Simulation summary

| crystal | symmetry | case | theory | remark | result | experiment |
|---|---|---|---|---|---|---|
| Sr3Ag2Mg2P4 | P-3m1 | +1% biaxial strain in the (10-10) plane | GGA-PBEsol | doubtful: the gap is so narrow that the bands may be crossed or inverted | calculated minimum direct energy gap 0.501 eV | - |
| MgNaAgSnS4 | I-4, No. 82 | under uniaxial strain of +1.6% in the [001] direction | HSE | - | calculated minimum direct energy gap 2.599 eV | - |
| Sb2S2Te | R-3m, No. 166 | (0001)-plane biaxial strain: +1.5% | HSE06+D3(BJ) | - | calculated minimum direct energy gap 1.222 eV | - |
| MgCd2O3 | Cc, No. 9 | - | SCAN+rVV10 | - | calculated minimum direct energy gap 0.941 eV | - |
| Li2ZnSnSTe3 | Cm, No. 8 | - | HISS | - | calculated minimum direct energy gap 1.605 eV | - |
| TlInSeBr6 | I-4, No. 82 | - | GW (G₀W₀@HSE06) | - | calculated minimum direct energy gap 3.325 eV | - |
| LiAlTe2O8 | C2/m, No. 12 | in the LiAlSe2O8 lattice | HSE | - | calculated minimum direct energy gap 3.152 eV | - |
| ordered Cd0.5Mg0.5S0.5Se0.5 | Cm, No. 8 | - | DD-RSH-CAM | - | calculated minimum direct energy gap 3.353 eV | - |
| ordered AuIn0.5Al0.5Te2 | I-4, No. 82 | - | HSE | - | calculated minimum direct energy gap 0.578 eV; orientationally averaged effective hole mass (harmonic average) 0.142 m_e | - |
| wurtzite aluminum antimonide | - | - | HSE | - | calculated minimum direct energy gap 1.613 eV | AlSb (phase not stated): smallest direct gap = 2.2 eV (77 K) |
| indium oxide | P63/mmc, No. 194 | under 2 GPa pressure | BLYP | - | calculated minimum direct energy gap 0.561 eV | In2O3 (cubic, Ia-3) at ambient pressure: band gap = 2.8 eV |
| ScCu2InO4 | P-3m1, No. 164 | - | GGA-PBEsol | - | calculated minimum direct energy gap 1.068 eV | - |
| TlNbOBr4 | C2, No. 5 | - | SCAN+rVV10 | - | calculated minimum direct energy gap 1.641 eV | - |
| KAgSe | P63/mmc, No. 194 | - | HSE | - | calculated minimum direct energy gap 1.035 eV | - |
| lanthanum phosphate | I41/a, No. 88 | - | HSE | - | calculated minimum direct energy gap 6.950 eV; orientationally averaged effective hole mass (harmonic average) 2.489 m_e; Voigt–Reuss–Hill shear modulus 45.23 GPa; Young's modulus (Voigt–Reuss–Hill average) 122.9 GPa; stiffness matrix element C11 231.1 GPa; stiffness matrix element C12 118.4 GPa | LaPO4 (P21/c): band gap = 8.7 eV, shear modulus = 58 GPa (polycrystal); LaPO4 (monazite, P21/c): Young's modulus = 133 GPa |
| inverse perovskite Ca3SnO | - | - | HSE | - | calculated minimum direct energy gap 0.378 eV | - |
| GaAl2As3 | P3m1, No. 156 | +2.4% (11-20) biaxial strain, out-of-plane dimension fixed | HSE | - | calculated minimum direct energy gap 1.565 eV | - |
| InYTe2 | R3m, No. 160 | - | mTASK | - | calculated minimum direct energy gap 2.249 eV | - |
| rhombohedral molybdenum disulfide | - | under uniaxial strain of +3% in the [11-20] direction | B3LYP | - | calculated minimum direct energy gap 2.493 eV | - |
| ordered MoS1.5Se0.5 | Pm, No. 6 | - | sX-LDA | - | calculated minimum direct energy gap 1.742 eV | - |
| disilicon dinitride oxide | Cmc21, No. 36 | strained +3.38% in shear between [001] and [100] | r²SCAN0 | - | calculated minimum direct energy gap 7.626 eV | - |
| Sr2HfO4 | Pbam | +3% biaxial strain in the (001) plane, other dimensions held | r²SCAN | - | calculated minimum direct energy gap 3.894 eV | - |
| AlBNP | Pmc21, No. 26 | (100)-plane biaxial strain: -1.5% | HSE | - | calculated minimum direct energy gap 1.747 eV | - |
| moissanite-6H (silicon carbide) | - | (10-10)-plane biaxial strain: -1% | LC-ωPBE | - | calculated minimum direct energy gap 9.155 eV | unstrained SiC (cubic, F-43m): smallest direct gap = 6.0 eV (300 K) |